Calculated properties

r2SCAN+rVV10 run on Bi2Sb2S3TeSe2 in Pm finished: calculated band gap = 0.53 eV
SevenNet-l3i5+D3(BJ) (machine-learned potential) run on YSc2In3N6 in C2/m finished: shear modulus (Hill average) = 89.03 GPa, Young's modulus (Hill average) = 229.4 GPa, Poisson's ratio (Hill average) = 0.288, longitudinal speed of sound in a polycrystal = 6.691 km/s, transverse speed of sound in a polycrystal = 3.650 km/s, elastic Debye temperature = 521.2 K
optB88-vdW run on Te in Cmmm finished: density of states within about 0.2 eV of the Fermi level = 0.613 states/eV per atom, mean Fermi velocity = 14.93 10⁵ m/s
PBE+D3(BJ) run on SnSSe in Cm, sheet, 1 layer (remark: doubtful) finished: electron affinity = 5.23 eV
DFT (LDA) run on PbSnI6 in R3, atomically thin sheet, 2 ML finished: ionization energy = 6.33 eV
DFT (LDA) run on InGa2P3 in P2_1, neutral In vacancy, cell size N_atoms = 24 (remark: doubtful) finished: net spin moment of the cell = 0.000 μB, largest spin moment on one atom = 0.000 μB
DFT-r2SCAN run on NbMo5 in P2/m, (100) surface, 11.0 Å film finished: work function = 3.89 eV
SCAN run on ordered PdSe1.5S0.5 in P2_1, Te atom occupying a S lattice site, 1 out of 4 (remark: doubtful) finished: density of states within about 0.4 eV of the Fermi level = 0.271 states/eV per atom
PET-OMAD-S (machine-learned potential) run on MoTaTe4 in P-6m2, neutral antisite Mo on the Ta sublattice, supercell size: 24 atoms, reference: pure elements (remark: doubtful: it includes the strain energy of another functional's geometry) finished: formation energy = 0.28 eV
GLLB-SC run on zinc-blende CdTe in F-43m finished: calculated band gap = 1.46 eV; vs experiment: band gap = 1.5 eV (sphalerite, at Γ)
HSE06@PBE run on wurtzite SiC(10-10), 5.3 Å layer with hydrogen surface passivation finished: ionization energy = 5.70 eV
DFT (LDA) run on Ca2ZnSn(010) in Amm2, 4.4 Å slab (remark: doubtful: it includes the strain energy of another functional's geometry) finished: surface energy = 0.70 J/m2
PET-OMat-S (machine-learned potential) run on Au5Cd8 in I-43m, neutral Au vacancy (12-fold site), 26-atom host supercell, Cd-rich regime finished: formation energy = -0.28 eV
PET-OMAD-S (machine-learned potential) run on ordered Si0.5Ge0.5 in Imm2, Sn atom occupying a Ge lattice site, 1 out of 16 finished: substitution energy = 0.35 eV
PET-OMat-S (machine-learned potential) run on Ge2Sn3SiN8 in Cm finished: shear modulus (Hill average) = 123.6 GPa, Young's modulus (Hill average) = 302.1 GPa, highest zone-centre vibration of the computed cell = 799.3 cm⁻¹, energy of mixing from GeSi2N4 and GeSn2N4 in the R3m structure = 57.44 meV/atom
DFT-r2SCAN run on GaAl2P2As in P3m1 (remark: doubtful: it includes the strain energy of another functional's geometry) finished: formation energy = -0.63 eV/atom
DFT-PBE run on ordered In0.5Al1.5O3 in R3 finished: static dielectric constant = 12.3
DFT-PBE run on Ni2PAsS2(001) in P2_1, 16.9 Å slab finished: density of states within about 0.2 eV of the Fermi level = 0.509 states/eV per atom
DFT-r2SCAN run on Cu2WP2Cl2, neutral P vacancy in a sheet, cell size N_atoms = 28 (remark: doubtful) finished: ionization energy = 4.39 eV
DFT-PBEsol run on TiMoN(110) in I4_1md, 7.4 Å slab finished: surface energy = 2.99 J/m2
DFT-PBE run on SrTl in P4/mmm, Ba atom occupying a Sr lattice site, doped at 1 in 16, biaxially strained by +2.4% in the (001) plane (remark: doubtful: it includes the strain energy of another functional's geometry) finished: substitution energy = 0.03 eV
DFT-PBE run on Y2Al2GeSi in Amm2, (010) surface, 6.0 Å film finished: calculated band gap = 0.00 eV
DFT-HSE06 run on Cs2PbSnBr3Cl3 in Cmmm (remark: doubtful: it includes the strain energy of another functional's geometry) finished: energy of mixing from Cs2PbSnBr6 and Cs2PbSnCl6 in the P4/mmm structure = 0.903 meV/atom
HSE06@PBE run on InGaS2 in R3m, sheet, 3 layers (remark: doubtful) finished: electron affinity = 4.92 eV
DFT-PBEsol run on MgSnSb2 in R3m, Bi atom occupying a Sn lattice site, 1 out of 7 finished: substitution energy = 0.49 eV
DFT (LDA) run on AgMg2 in P6_3/mmc finished: density of states within about 0.4 eV of the Fermi level = 0.267 states/eV per atom
DFT-PBE run on Ag2Ta2S3Te3 in Amm2, As substituting for S (3-fold site), 11.1% As finished: lattice constant a = 8.429 Å, lattice constant b = 3.555 Å, lattice constant c = 15.07 Å, mean distance from the doped site to its 2 nearest neighbours = 2.714 Å, change in volume per atom = 0.216 %
DFT (LDA) run on L1₁-ordered PtCu(11-20), 9.5 Å slab finished: density of states within about 0.2 eV of the Fermi level = 0.583 states/eV per atom
DFT-PBE run on orthorhombic IrSi finished: volume = 14.4 Å³/atom; vs experiment: volume = 13.99 Å³/atom (diffraction)
DFT-PBEsol run on TaSTe in I-4m2, neutral Ta vacancy, 24-atom cell finished: density of states within about 0.4 eV of the Fermi level = 0.510 states/eV per atom
PBE0 run on diamond cubic Si finished: calculated band gap = 1.96 eV; vs experiment: band gap = 1.12 eV (diamond structure)
DFT-PBEsol run on ordered Sn0.25Ge0.75Te(010) in Cm, 6.3 Å slab finished: calculated band gap = 0.33 eV